Task: estimate the DFT (PBEsol) result for the (100) surface plane of Co2ZrSi2 (space group I4/mmm, No. 139) (slab thickness = 7.4 Å).
Answer: E_vac − EF 4.6 eV

Q: What does SevenNet-l3i5 (machine-learned potential) give for tantalum(V) oxide (Ta2O5) (space group Pmmn, No. 59)?
A: The ΔEf is -2.8 eV/atom.
When Ta2O5 (phase not stated) is measured, the formation enthalpy is -2060 kJ/mol.

Q: What does RPBE give for the (100) surface of Al3PAs2 (space group I-4m2) (7.9 Å film)?
A: The valence band maximum below the vacuum level is 5.2 eV.

Task: estimate the HSE06 hybrid DFT result for the (11-20) surface of CsKBr2 (space group R-3m) (5.0 Å film).
Answer: computed band gap Eg 5.1 eV

Task: estimate the MS2 result for In3Sb3SeTe5S3 (space group Cm) (remark: doubtful: it includes the strain energy of another functional's geometry).
Answer: ΔEf -0.3 eV/atom

Task: estimate the DFT (PBE) result for the (001) surface plane of Sc2AlN3 (space group Cmcm, No. 63) (slab thickness = 8.7 Å).
Answer: electron affinity (EA) 2.9 eV

Task: estimate the r2SCAN meta-GGA result for an O-on-N substitution (site 3 of 3) in Zr6CN5 (space group Cmmm, No. 65) (x_O = 20%).
Answer: DOS near EF (about ±0.4 eV) 0.336 states/eV per atom

Task: estimate the DFT (PBE) result for MgSn2Pb2Se3Te2 (space group Cm, No. 8) (remark: doubtful: the cell and its end members may not have kept one structure).
Answer: energy of mixing ΔE_mix (reference states: MgPb4Se3Te2 and MgSn4Se3Te2, both in space group Cm) 2.429 meV/atom

Q: What does DFT (PBE) give for CsK3I2Br2 (space group I4/mmm, No. 139)?
A: The bulk modulus B is 11 GPa.

Q: What does PET-OMAD-S+D3(BJ) (machine-learned potential) give for Al2AsSb (space group Pmn2_1, No. 31)?
A: The modulus of rigidity (Hill average) is 31.63 GPa, the VRH-averaged elastic modulus E is 81.17 GPa, the νH is 0.283, the Vickers hardness HV from an empirical formula is 4.776 GPa, the longitudinal wave speed cL in a polycrystal is 5.014 km s⁻¹ and the S-wave velocity of the polycrystalline material is 2.758 km s⁻¹.

Q: What does DFT-LDA give for GeSi2C2Sn (space group P3m1, No. 156)?
A: The DOS near EF (about ±0.4 eV) is 0.132 states/eV per atom.

Task: estimate the r2SCAN meta-GGA result for the (11-20) surface plane of InBAsBi (space group R3m, No. 160) (slab thickness = 4.1 Å).
Answer: valence band maximum below the vacuum level 4.9 eV

Q: What does MACE-MPA-0+D3(BJ) (machine-learned potential) give for the (11-20) surface plane of ScInN2 (space group R-3m, No. 166) (slab thickness = 8.2 Å)?
A: The E_surf is 2.3 J/m².

Task: estimate the PET-OMat-S (machine-learned potential) result for GdNi5 (space group P6/mmm, No. 191).
Answer: mean atomic volume 14 Å3/atom
Experiment gives it a volume of 13.79 Å³/atom (diffraction).

Q: What does DFT (PBEsol) give for iron hemiboride (Fe2B) (space group I4/mcm, No. 140)?
A: The ΔEf is -0.4 eV/atom.
Experimentally, it has a formation enthalpy of -66.9 kJ/mol (at 298 K).

Q: What does DFT (PBE) give for a neutral Ge monovacancy (site 7 of 8) in Ge2Sn (space group P3m1, No. 156) (36-atom supercell)?
A: The DOS near EF (about ±0.4 eV) is 0.236 states/eV per atom.

Task: estimate the r2SCAN meta-GGA result for LaYAg2W4O16 (space group C2, No. 5) (remark: doubtful: it includes the strain energy of another functional's geometry).
Answer: energy of mixing ΔE_mix (reference states: LaAgW2O8 and YAgW2O8, both in space group C2/m) 5.466 meV/atom

Q: What does PW91 give for a neutral Ir monovacancy in IrPtSi2 (space group P2_1/m, No. 11) (relative to the pure elements, supercell of 32 atoms) (remark: doubtful: it includes the strain energy of another functional's geometry)?
A: The defect formation enthalpy ΔHf is 2.1 eV.

Task: estimate the DFT (PBE) result for RhCu (space group P-6m2, No. 187).
Answer: ΔEf 0.1 eV/atom

Task: estimate the r2SCAN meta-GGA result for a Hf-on-Zr substitution in t-zirconium oxide (1-in-8 replacement).
Answer: unit-cell edge length a 3.598 angstrom, unit-cell edge length c 5.219 angstrom and ΔV_atom/V_atom -0.413 %

Q: What does DFT (PBEsol) give for a (010)-oriented slab of PdNiSi2 (around 11 Å in thickness, indices relative to the ordered structure's axes, outermost Si exchanged for Ge)?
A: The E_vac − EF is 4.7 eV.

Task: estimate the DFT (PBE) result for the (100) surface of MgPbO2 (space group P4/nmm) (9.6 Å film).
Answer: computed band gap Eg 1.4 eV

Q: What does r2SCAN meta-GGA give for the (010) surface plane of WMo4C5 (space group Amm2, No. 38) (slab thickness = 7.2 Å)?
A: The DOS near EF (about ±0.2 eV) is 0.407 states/eV per atom.

Task: estimate the PBE+D3(BJ) result for Bi3AsSb4Se6Te6 (space group Pm, No. 6) (remark: doubtful: the gap is so narrow that the bands may be inverted).
Answer: electron band mass 0.16 m₀